formula; symmetry; case; theory; remark; result; experiment
thallium monochloride; P6_3/mmc; -; HSE06; -; calculated band gap 3.1 eV; TlCl (Pm-3m): band gap = 3.2 eV (single crystal, luminescence excitation spectra)
AgCoF6; P-1; -; r2SCAN+rVV10; -; magnetic moment per atom 0.0 μ_B/atom; -
As2CuDy; P4/nmm; -; r2SCAN; -; enthalpy of formation -0.9 eV atom⁻¹; -
FeO4Os; P2/c; -; r2SCAN; -; enthalpy of formation -1.4 eV atom⁻¹; -
YRh2Pb; Fm-3m; -; r2SCAN; -; "ρ_calc 11.10 g cm⁻³; formation energy ΔE_cp relative to the most competing phases 9 meV atom⁻¹; cohesive energy 5.06 eV atom⁻¹; DOS(E_F) 0.46 per eV per atom"; -
Cl8ThU; I-4; -; r2SCAN+U; the magnetic order is undecided; "largest atomic magnetic moment 1.90 μ_B; μ_0M 0.09 T; ferromagnetic stabilization energy relative to the lowest competing magnetic order 0.0 meV per magnetic atom"; -
Ba2NbO6Rh; Fm-3m; metal: Li, role: cathode; r2SCAN; -; "average potential for lithium uptake down to 1.5 V 1.95 V; gravimetric Li capacity (1.5 V lower cut-off) 142 mAh/g; relative volume change upon reaction with lithium down to 1.5 V 26 %"; -
AgAs2In3Te2; P-4m2; -; r2SCAN+rVV10; -; enthalpy of formation -0.3 eV atom⁻¹; -
Ni7As; Fm-3m; -; PBE; -; "modulus of rigidity (G) 69 GPa; Young's modulus 185 GPa"; -
AsCrRu; P-62m; -; PBE; -; "ρ_calc 8.56 g cm⁻³; formation energy ΔE_cp relative to the most competing phases 82 meV atom⁻¹; cohesive energy 4.72 eV atom⁻¹; DOS(E_F) 0.64 per eV per atom"; -
Pa2OsAs; R-3m; -; PBEsol, quasi-harmonic to first order; -; "orientationally averaged linear TEC α at T = 300 K (GGA-PBEsol) 6.5 ppm/K; average linear thermal expansion coefficient from 300 to 1000 K calculated with PBEsol 7.0 ppm/K; average Grüneisen parameter at 300 K (PBEsol) 1.41"; -
CCaO6S; C2; -; HSE06; -; calculated band gap 6.5 eV; -
B2 rubidium chloride; -; -; r2SCAN; -; bulk modulus B_0 21 GPa; bulk modulus = 18.2 GPa (CsCl structure, high-pressure phase, equation-of-state fit extrapolated to zero pressure, high-pressure X-ray diffraction)
KBaCuMn2S4; Cmme; -; r2SCAN; -; enthalpy of formation -1.3 eV atom⁻¹; -
TlLaHf2S6; Pmc21; -; r2SCAN, of the electrons alone, at long wavelengths; -; "refractive index (RI) 2.937; refractive index anisotropy (Δn) 0.064"; -
Al2ErPd; Cmcm; -; PBE; -; enthalpy of formation -0.8 eV atom⁻¹; -
barium aluminum pentafluoride; Cmcm; -; r2SCAN; -; enthalpy of formation -4.0 eV atom⁻¹; -
F3O4Pb2Re; Cc; -; r2SCAN with spin-orbit coupling; -; "spin splitting at the top of the valence band with the r2SCAN meta-GGA 0.000 meV; conduction-band-edge spin splitting calculated with r²SCAN 129 meV; ΔE_valley (VBM, r2SCAN) 0.000 meV"; -
FeGaMgS4; I-4; -; r2SCAN; -; calculated band gap 1.3 eV; -
uranium diarsenide; P4/nmm; -; PBE; -; magnetic moment per atom 0.0 μ_B/atom; -
K9Pb; P-6m2; -; r2SCAN; -; "ρ_calc 1.29 g cm⁻³; formation energy ΔE_cp relative to the most competing phases 47 meV atom⁻¹; cohesive energy 1.07 eV atom⁻¹; DOS(E_F) 0.67 per eV per atom"; -
As5BiSi4; P-3m1; -; r2SCAN+rVV10; -; "ρ_calc 4.68 g cm⁻³; cohesive energy 3.75 eV atom⁻¹"; -
Ca2NiO6Sb; P-1; -; PBEsol+U; -; low-frequency dielectric constant 22; -
VNiPt; Imm2; -; r2SCAN; -; atomic volume 13 Å3/atom; -
Li3MnO5Sc; C2/m; -; r2SCAN; -; atomic volume 9 Å3/atom; -
Ag2CaCl6Mn; P2_1/m; -; r2SCAN+U; -; enthalpy of formation -1.5 eV atom⁻¹; -
AlInN2; I-42d; compare: mixture; PBEsol; -; "PBEsol equilibrium volume 12.70 Å3/atom; formation energy calculated with the PBEsol functional -0.705 eV atom⁻¹"; -
CeGePt; Amm2; -; r2SCAN; the magnetic order is undecided; "largest atomic magnetic moment 0.92 μ_B; μ_0M 0.06 T; unsigned degree of spin polarisation at E_F 12 %; ferromagnetic stabilization energy relative to the lowest competing magnetic order -36 meV per magnetic atom"; -
Ba2MnO4F2·H2O; P-421m; -; r2SCAN+U; -; atomic volume 15 Å3/atom; -
CaLa2NaSb3; Cc; -; r2SCAN+rVV10; -; "ρ_calc 5.23 g cm⁻³; formation energy ΔE_cp relative to the most competing phases 74 meV atom⁻¹; cohesive energy 4.09 eV atom⁻¹"; -
I2Ni3O12; P2; -; r2SCAN; -; "largest atomic magnetic moment 1.67 μ_B; μ_0M 0.00 T; ferromagnetic stabilization energy relative to the lowest competing magnetic order -5 meV per magnetic atom"; -
Pt3W; I4/mmm; -; r2SCAN; -; "ρ_calc 21.02 g cm⁻³; formation energy ΔE_cp relative to the most competing phases 54 meV atom⁻¹; cohesive energy 6.50 eV atom⁻¹; DOS(E_F) 0.67 per eV per atom"; -